Calculated properties

crystal & symmetry & case & method & result & lab value \\
\hline
magnesium niobate (MgNb2O6) & P-421m & uniaxially strained by +2.25% along [110] & PBE & mean atomic volume 12.0 Å³/atom & unstrained MgNb2O6 (Pbcn): volume = 11.31 Å³/atom (diffraction) \\
Li6NBr3 & Fm-3m & - & PBE & theoretical direct band gap 2.436 eV & - \\